First-principles data

ordered Ta0.5Nb0.5B (Amm2, #38), +2% uniaxial strain along [100] by PET-MAD-S 1.6 (machine-learned potential) => mean atomic volume 11.5 Å^3/atom
ordered K0.5Na0.5HS (Pm, #6), -0.5% biaxial strain in the (001) plane by DFT (r2SCAN) => energy difference ΔE with respect to the unstrained lattice 0.111 meV per atom, half-trace of the in-plane stress tensor (compression negative) -0.182 GPa
ordered Ge0.5Si0.5C (R3m, #160), -1% biaxial strain in the (11-20) plane by GFN1-xTB (tight binding) => mean atomic volume 11.6 Å^3/atom
diamond cubic Sn by DFT (LDA) => mean atomic volume 33.6 Å^3/atom; vs experiment: volume 34.19 Å³/atom (diffraction)
AgAlOSe (R3m, #160) by optB88-vdW+U => electronic density of states near the Fermi level (within about 0.2 eV) 0.299 states/eV per atom, mean Fermi speed 7.937 10⁵ m/s
Pb5STe4 (I4/mmm), +1% biaxial strain in the (001) plane by DFT (PBEsol) => lattice parameter along the a axis 4.540 Å, unit cell dimension c 31.62 Å, ρ 8.042 g cm⁻³, average nearest-neighbor distance 3.104 Å, shortest center-to-vertex distance in the Te coordination polyhedron 3.152 Å, longest Te bond length in the first coordination shell 3.302 Å
RbFeCl3 (P6_3/mmc, #194), -2% biaxial strain in the (0001) plane by DFT (r2SCAN) => mean atomic volume 25.0 Å^3/atom
BiTeI (P6_3mc, #186) by HSEsol => theoretical bandgap 1.65 eV; vs experiment: BiTeI (P3m1): optical gap 0.46 eV (light polarised E parallel to c, possibly direct transition)
W2PtNi (Pmmm, #47) by DFT (PBE) => electronic density of states near the Fermi level (within about 0.2 eV) 0.824 states/eV per atom, mean Fermi speed 3.466 10⁵ m/s
BiFeO3 (R3c, #161), -1% biaxial strain in the (0001) plane by HSEsol (remark: not the ground state) => maximum local spin moment 3.989 μB; vs experiment: unstrained BiFeO3 (rhombohedrally distorted perovskite, R3c): ordered moment 4.11 μB (single crystal, for Fe)
CoNiCu2 (P4mm, #99) by RPBE => net magnetic moment μ 0.54 μB per atom
Ru3Ni (Pmmm, #47) by DFT (r2SCAN) => electronic density of states near the Fermi level (within about 0.2 eV) 1.148 states/eV per atom, mean Fermi speed 3.938 10⁵ m/s
ordered GaTe0.25Se0.25S0.5, two-dimensional (2D) nanosheet, +1% biaxial strain in its plane by DFT (r2SCAN) => average nearest-neighbor distance 2.439 Å, thickness between the outermost atoms 4.812 Å, shortest center-to-vertex distance in the Ga coordination polyhedron 2.396 Å, longest Ga bond length in the first coordination shell 2.626 Å
Ti3C2Si MAX phase, -0.5% uniaxial strain along [1-100] by DFT (r2SCAN) => lattice parameter along the a axis 3.060 Å, unit cell dimension c 17.71 Å, ρ 4.512 g cm⁻³, average nearest-neighbor distance 2.203 Å, shortest center-to-vertex distance in the C coordination polyhedron 2.085 Å, longest C bond length in the first coordination shell 2.188 Å; vs experiment: unstrained Ti3C2Si (P63/mmc): a = 3.058, c = 17.623 Å (diffraction), density 4.52 g/cm³ (theoretical density from lattice parameters)
GeTiO4 (F-43m, #216) by MACE-MPA-0 (machine-learned potential) => mean atomic volume 23.1 Å^3/atom
ordered In0.5Al0.5As0.25Sb0.75 (Imm2, #44) by rSCAN (remark: doubtful: it includes the strain energy of another functional's geometry) => formation enthalpy -0.02 eV atom⁻¹